At the HSE06+D3(BJ) level, iodine [I4/mmm] (under 2 GPa) shows a mean density of states in a window of roughly ±0.2 eV centred on EF of 0.356 states/eV per atom and an average electron speed at the Fermi level of 16.61 10⁵ m/s. At the LDA level, ZnNiCo2Sc4 [R-3m] shows a mean density of states in a window of roughly ±0.2 eV centred on EF of 0.718 states/eV per atom. At the r2SCAN level, CoFe3Ir4Sr8 [R3m] shows a net spin moment of 0.7 μB/atom. At the PBE+U level, CsK2NiF6 [P-1] shows an a of 5.866 Å, a b of 6.076 Å and a unit-cell parameter c of 7.408 Å. At the r2SCAN level, Cu2Au3 [P-3m1] (+2.4% strain applied along the [11-20] axis) shows a mean density of states in a window of roughly ±0.2 eV centred on EF of 0.297 states/eV per atom and a σ (uniaxial, tension positive) of -0.305 GPa. At the MACE-MPA-0 (machine-learned potential) level, MnCu4S5 [I-4] shows a bulk modulus B of 71 GPa. According to PET-OMat-S+D3(BJ) (machine-learned potential), CdAgAsS4 [I-4] has a lowest zone-centre optic mode frequency (negative when imaginary) of 42.38 1/cm. According to MACE-MPA-0 (machine-learned potential), PdPtCo6 [Cm] has a volume per atom of 12 Å3/atom. At the PBEsol level, MoVSi3C5 [P3m1] (in the TaMoSi3C5 lattice) shows a calculated energy band gap of 0.0 eV. According to optB88-vdW, C6H18BGaO [P21/c] (at 1 GPa) has a CBM effective mass of 0.92 mₑ. At the r2SCAN level, LaScOS2 [P4/nmm] (on the lattice of LaScOSe2) shows a mean nearest-neighbor separation of 2.458 Å and a mean distance between the S site and its first-shell neighbors of 2.762 Å. According to PET-MAD-S 1.6 (machine-learned potential), Ag2TlRbTe2 [P-3m1] (remark: without LO-TO splitting) has a highest optical phonon frequency at Γ of 134 1/cm. According to EV93, HfTa2S2Se4 [P3m1] (under 1 GPa) has a calculated energy band gap of 0.0 eV. At the TASK level, Mn3FeAl4 [P4/mmm] shows a calculated energy band gap of 0.0 eV. In the lab, Na2CrO4 (Cmcm) shows a refractive index of 1.765 (powder, at 589 nm, least principal value, grain immersion in white light). According to r2SCAN, sodium chromate [R-3] has a lowest zone-centre optic mode frequency (negative when imaginary) of 49.24 1/cm, an ε∞ (isotropic average) of 2.555, a static refractive index n(0) averaged over directions of 1.598 and a linear birefringence (e-ray index minus o-ray index) of 0.003. According to mBEEF, FeRhPt4 [Amm2] (on the lattice of FeRhNi4) has a mean density of states in a window of roughly ±0.2 eV centred on EF of 0.887 states/eV per atom, a spin polarization around the Fermi energy of 27.19 % and a largest local magnetic moment (spin contribution) of 3.017 μB. At the MS-PBEl level, BiIn5Te9 [Cm] shows a calculated energy band gap of 0.2 eV. At the vdW-DF3-opt2 level, B19 RhMo (+2% equibiaxial strain in (100), other strain components zero) shows a mean density of states in a window of roughly ±0.2 eV centred on EF of 0.873 states/eV per atom and an average electron speed at the Fermi level of 4.623 10⁵ m/s. At the PBEsol level, GaCuPdLa [R3m] shows a volume per atom of 20 Å3/atom. According to PBEsol+SOC, plutonium dodecaboride [Fm-3m] ([001] axis strained by +3%, remaining dimensions unchanged) has a mean density of states in a window of roughly ±0.4 eV centred on EF of 0.275 states/eV per atom, a largest local magnetic moment (spin contribution) of 3.830 μB and a maximum magnitude of the site-projected orbital moment of 1.554 μB. At the r2SCAN level, Ni5PdTe6Se2 [R3m] (biaxially strained by +2% in the (0001) plane) shows a calculated energy band gap of 0.0 eV. At the Stillinger-Weber (force field) level, ZnHg4S4Se [P1] shows an arithmetic mean of the Voigt and Reuss shear moduli of 24.38 GPa, an E_Hill of 65.31 GPa, a Hill-averaged Poisson ratio of 0.339, a longitudinal wave velocity of the polycrystalline aggregate of 3.717 km s⁻¹, an aggregate shear-wave velocity VS of 1.833 km s⁻¹ and a θD^el of 210.7 K. At the PBEsol level, AlZn2Y [P6_3/mmc] (in the YPd2Al lattice) shows a bulk modulus B of 82 GPa. At the rigid-ion Morse (force field) level, ZnBa2O3 [Immm] (+1% strain applied along the [100] axis) shows a strain energy per atom of 0.443 meV/atom and a σ (uniaxial, tension positive) of 0.810 GPa. At the PBEsol level, Ag3RhCa4 [R-3m] shows a volume per atom of 23 Å3/atom. At the r2SCAN level, Ag2Ba2O2Se [Immm] shows a volume per atom of 22 Å3/atom. According to SevenNet-l3i5 (machine-learned potential), Re5Si [Cmmm] (remark: doubtful: the cell is unstable against strain in DFT) has an arithmetic mean of the Voigt and Reuss shear moduli of 38.84 GPa, an E_Hill of 112.0 GPa, a Hill-averaged Poisson ratio of 0.441, a longitudinal wave velocity of the polycrystalline aggregate of 4.523 km s⁻¹, an aggregate shear-wave velocity VS of 1.467 km s⁻¹ and a θD^el of 202.9 K. According to PBEsol, Mn2PbF6 [P-31m] (antiferromagnetic order between adjacent (0001) planes) has a net spin moment of 0.0 μB/atom. According to rVV10, C3H6Cl6Si3 [P-1] (under 2 GPa) has a lowest zone-centre optic mode frequency (negative when imaginary) of 57.73 1/cm. According to r2SCAN, AgLaSeSO8 [P3m1] has a formation energy from the elements of -1.7 eV atom⁻¹. According to AM05, WK4O5 [I4] has a calculated Eg (direct) of 3.395 eV. According to GFN1-xTB (tight binding), Nb3ZrSe8 [R-3m] (biaxially strained by -2.4% in the (0001) plane) (remark: doubtful: it relaxed to a cell whose proportions differ from the given one's by over 8%) has a volume per atom of 19 Å3/atom.